C4H4CuN2O4Re (P21/c): theory against experiment

Volume. Measurements give 12.24 Å³/atom (193 K, diffraction). Calculations give 11.53 Å³/atom with r2SCAN+rVV10.